Simulation summary

NaLiRu<sub>2</sub>O<sub>4</sub> (space group Fdd2, orthorhombic)
functional: LAK
electronic DOS in a window of about ±0.4 eV centered on the Fermi energy: 0.457 states/eV per atom

Mg<sub>4</sub>IrZn (space group I4/mcm, tetragonal), Co<sub>Ir</sub> center, substituted fraction x = 1/8
functional: r2SCAN
a: 6.436 Å
unit-cell edge length c: 10.99 Å
average distance from the dopant site to its 10 nearest neighbors: 2.665 Å
relative change in volume per atom: -0.509 %

(10-11) hexagonal diamond silicon surface (space group P6<sub>3</sub>/mmc, hexagonal), d<sub>slab</sub> = 7.3 Å, hydrogen termination
functional: HSE12s
calculated E<sub>gap</sub>: 1.73 eV
expt.: bulk Si (4-layer polytype, P63/mmc): band gap 1.2 eV (optical transmission)

Cs<sub>2</sub>KCrBr<sub>6</sub> (space group Fm-3m, cubic), neutral F<sub>i</sub> center, 30-site supercell
functional: DD-RSH-CAM
calculated E<sub>gap</sub> (HOMO-LUMO): 2.921 eV
net magnetic moment of the simulation cell (spin only): 8 Bohr magnetons
largest atomic spin magnetic moment: 3.035 Bohr magnetons

Pt<sub>6</sub>AgAu<sub>3</sub>Cu<sub>4</sub> (space group P1, triclinic)
functional: PET-OMAD-S (machine-learned potential)
formation energy per atom: -0.01 eV per atom

Ca<sub>2</sub>MgRh<sub>2</sub> (space group P4/mbm, tetragonal)
functional: r2SCAN+rVV10
electronic DOS in a window of about ±0.2 eV centered on the Fermi energy: 0.339 states/eV per atom

Ta<sub>5</sub>V<sub>5</sub>Ge<sub>6</sub> (space group Amm2, orthorhombic)
functional: r2SCAN
electronic DOS in a window of about ±0.4 eV centered on the Fermi energy: 0.592 states/eV per atom

Ti3Ir2Ge3 (space group P-62m), Ga substituting for Ge, 1 in 9
functional: r2SCAN+D3(BJ)
electronic DOS in a window of about ±0.4 eV centered on the Fermi energy: 0.585 states/eV per atom

RbHgSbSe3 (space group P21/c), Al substituting for Hg, 1 in 4
functional: SCAN
remark: doubtful: it includes the strain energy of another functional's geometry
substitution energy E<sub>sub</sub>: -1.35 eV

(001) Ta<sub>10</sub>Nb surface (space group C2/m, monoclinic), slab thickness = 21.3 Å
functional: HSE12s
remark: doubtful: it includes the strain energy of another functional's geometry
specific surface energy: 2.86 J/m^2

Ir2CoPt (space group P4mm)
functional: PBEsol
longitudinal acoustic velocity (polycrystalline average): 5.229 km/s
aggregate shear-wave velocity V<sub>S</sub>: 2.966 km/s
Debye temperature Θ<sub>D</sub> from the average sound velocity: 413.0 K

Ti<sub>2</sub>Sn, (10-10) slab, ~8 Å thick, outermost Sn replaced by Pb
functional: PBEsol+DMFT
largest lasting magnetic moment of any d shell in the paramagnetic regime: 0.362 Bohr magnetons
maximum instantaneous local moment of a d shell: 1.715 Bohr magnetons
ratio of the quasiparticle effective mass to the band mass: 1.329